Computed values

With LAK, we obtain for CaAl2Si2-type BaCd2As2 (under 0.5 GPa pressure) an average volume per atom of 29.0 Å3/atom.
With PBEsol, we obtain for Al1 C1 Ta1 Zr1 (P63mc, #186) an average volume per atom of 15.4 Å3/atom.
When unstrained Cu2GeSe3 (Cc) is measured, the volume is 21.48 Å³/atom (293 K, diffraction). Calculations on orthorhombic copper germanium selenide (Imm2, #44) (-0.5% (010) biaxial strain) with HSE12s yield an average volume per atom of 21.8 Å3/atom.
As measured, unstrained BaSi2 (P-3m1) has a volume of 25.20 Å³/atom (diffraction). With SOGGA, we obtain for trigonal BaSi2 (P-3m1) (-0.75% biaxial strain in the (10-10) plane) an average volume per atom of 23.7 Å3/atom.
Calculations on MgHgBeS3 (Imm2) (-4.5% biaxial strain in the (001) plane) with PET-OMAD-S (machine-learned potential) yield an average volume per atom of 19.3 Å3/atom.
With r²SCAN+rVV10, we obtain for Ag1 Sb1 Sn1 (F-43m, #216) (+0.75% uniaxial deformation along [001]) an average volume per atom of 25.9 Å3/atom.
With PBEsol, we obtain for ordered MgSe0.25Te0.75 (Cmmm, #65) an average volume per atom of 24.4 Å3/atom.
Calculations on Ta1 Ti1 W6 (Amm2, #38) with PBEsol yield an average volume per atom of 15.8 Å3/atom.
With PBEsol0+SOC, we obtain for ordered Cd0.8Hg0.2Se (R3m, #160) (under 2 GPa pressure) an average volume per atom of 27.0 Å3/atom.
As measured, Ag1 Al1 (R-3m) has a volume of 17.18 Å³/atom (diffraction). Calculations on Ag1 Al1 (P4mm, #99) with PET-OMat-S (machine-learned potential) yield an average volume per atom of 16.9 Å3/atom.
With PBEsol, we obtain for Nb1 Rb3 Se1 Te3 (R3m, #160) (+1.2% (0001) biaxial strain) an average volume per atom of 40.6 Å3/atom.
With MACE-MPA-0+D3(BJ) (machine-learned potential), we obtain for Cd3 Se7 Zn4 (R3m, #160) (+1% (0001) biaxial strain) an average volume per atom of 25.6 Å3/atom.
Calculations on Al3 Ga1 N3 P1 (Amm2, #38) with PET-OMat-S (machine-learned potential) yield an average volume per atom of 13.0 Å3/atom.
Calculations on MgZn4Se5 (I-4) with SevenNet-l3i5 (machine-learned potential) yield an average volume per atom of 24.3 Å3/atom.
In experiments on Sr2CuO3 (Immm), the volume is 14.54 Å³/atom (diffraction). Calculations on Sr2CuO3 (Immm) with SevenNet-0 (machine-learned potential) yield an average volume per atom of 14.9 Å3/atom.
With BEEF-vdW, we obtain for Au1 Cu1 Ge1 La2 Sn1 Zn4 (Amm2, #38) an average volume per atom of 21.3 Å3/atom.
With r2SCAN, we obtain for ordered Rb0.5Na0.5MgAs (P4mm, #99) an average volume per atom of 27.0 Å3/atom.
Calculations on Br4 Cs2 I2 Sn1 (I4/mmm, #139) with LDA yield an average volume per atom of 35.4 Å3/atom.
With rev-vdW-DF2, we obtain for NbZrCN (R3m) an average volume per atom of 11.7 Å3/atom.
In the lab, unstrained CuGaSe2 (I-42d) shows a volume of 21.76 Å³/atom (293 K, diffraction). Calculations on chalcopyrite copper gallium diselenide (I-42d, #122) (+0.8% uniaxial deformation along [100]) with PBEsol yield an average volume per atom of 21.5 Å3/atom.
With PBEsol, we obtain for Cu1 Mg1 Sr1 (P4/nmm, #129) an average volume per atom of 25.4 Å3/atom.
Calculations on zirconium ditelluride (ZrTe2) (P63mc, #186) with HSE06+D3(BJ) yield an average volume per atom of 28.5 Å3/atom.
With HISS, we obtain for Ta1 W3 (P4/mmm, #123) an average volume per atom of 16.2 Å3/atom.
Calculations on As1 Bi1 In2 (I-42d, #122) with WC yield an average volume per atom of 33.2 Å3/atom.
Experiment gives unstrained InSb (F-43m) a volume of 33.98 Å³/atom (diffraction). Calculations on indium antimonide-IV (Cmcm, #63) (-1.2% uniaxial deformation along [001]) with MACE-MPA-0 (machine-learned potential) (remark: doubtful: it relaxed to a cell whose proportions differ from the given one's by over 8%) yield an average volume per atom of 29.1 Å3/atom.
With HSE06, we obtain for Au2 Cu1 Mg3 (Cmmm, #65) an average volume per atom of 17.1 Å3/atom.
Calculations on Zn5 Zr1 (Cmmm, #65) with PET-MAD-S 1.6 (machine-learned potential) yield an average volume per atom of 15.7 Å3/atom.
Calculations on Al1 Ga1 N3 Sc1 (P3m1, #156) (-0.75% (0001) biaxial strain) with r2SCAN yield an average volume per atom of 9.6 Å3/atom.
Calculations on tin(II) oxalate (SnC2O4) (C2/c, #15) with r²SCAN+rVV10 yield an average volume per atom of 13.3 Å3/atom.
Calculations on Mn1 Ru1 (Pmma, #51) with HSE06 yield an average volume per atom of 11.7 Å3/atom.
With HSE06, we obtain for As3 B3 Ga1 Sb1 (P3m1, #156) an average volume per atom of 16.8 Å3/atom.
With MS0, we obtain for GaAlNP (Pmc21) (at 6 GPa) an average volume per atom of 14.4 Å3/atom.